Mo₂Ni₃P(101̄0) slab [P6₃/mmc], 12.2 Å thin film by GGA-PBEsol -> mean distance to the nearest neighbour 2.385 Å, distance between the film's outermost nuclei 10.93 Å, shortest distance between two atoms 2.215 Å
LiAlS₂ [P3m1] by GGA-PBEsol -> lattice constant a 3.764 Å, lattice constant c 6.411 Å
MgZnSc₄O₈ [F4̄3m] by GGA-PBEsol -> density 3.981 g/cm³, mean distance to the nearest neighbour 2.044 Å, lattice constant a 8.721 Å, mean distance from Sc to its 6 nearest neighbours 2.106 Å
SnSi2Ge3 [P3m1], neutral Sn-on-Ge antisite (site 1 of 6), 48-atom cell by PBE0 (remark: doubtful) -> calculated widest gap near the Fermi level 0.263 eV, calculated gap between filled and empty levels 0.263 eV
Ta₂O₅ [Pmmn] by r²SCAN -> volume 13.9 Å³/atom [experimental value: Ta2O5 (Pmmm): volume 12.73 Å³/atom (diffraction)]
MnBi(112̄0) slab [P6₃/mmc], 6.2 Å thin film by LDA -> mean distance to the nearest neighbour 2.742 Å, distance between the film's outermost nuclei 4.167 Å, shortest distance between two atoms 2.716 Å
monoclinic Cu₂GeS₃(010) slab, 11.2 Å thin film by GGA-PBEsol -> surface energy 0.50 J/m2
Bi₂Te₃ [R3̄m], nanosheet, 2 monolayers by PBE+D3 -> electron affinity 4.55 eV [experimental value: Bi2Te3 (R-3m): electron affinity 5.2 eV]
ScGaAl₂O₆ [R3], Ge_Ga defect, on 1 of 4 sublattice sites by GGA-PBEsol -> lattice constant a 5.003 Å, lattice constant c 13.22 Å, mean distance from the doped site to its 6 nearest neighbours 2.076 Å, change in volume per atom 0.789 %
PbI₂ [Cmce], nanosheet, 3 monolayers by rev-vdW-DF2 -> calculated smallest direct gap 2.338 eV [experimental value: PbI2 (R-3m): band gap 2.98 eV (film, 1 layer, scanning tunnelling spectroscopy)]
RuIr [P6̄m2], V_Ru (q = 0) defect, 36-atom cell, Ru-rich growth conditions by MACE-MPA-0 (machine-learned potential) -> formation energy 2.02 eV
HfZrGe2O8 [I-4] by HSE -> calculated widest gap near the Fermi level 5.708 eV, calculated gap between filled and empty levels 5.708 eV
ScAsSe₂Te [R3m] by r2SCAN+D3(BJ) -> volume 24.8 Å³/atom
InSn [C2/m] by GGA-PBEsol -> lattice constant a 5.733 Å, lattice constant b 3.299 Å, lattice constant c 5.873 Å, density 7.427 g/cm³, mean distance to the nearest neighbour 3.299 Å, β of the conventional cell 109.9 °
GaAlAs₂(112̄0) slab [P3m1], 10.0 Å thin film by GGA-PBEsol -> ionization potential 5.30 eV
GeSi₂ [I4̄m2], Ge_Si (q = 0) defect (next to 4 Si), 30-atom supercell by PBE0 -> calculated widest gap near the Fermi level 1.829 eV, calculated gap between filled and empty levels 1.829 eV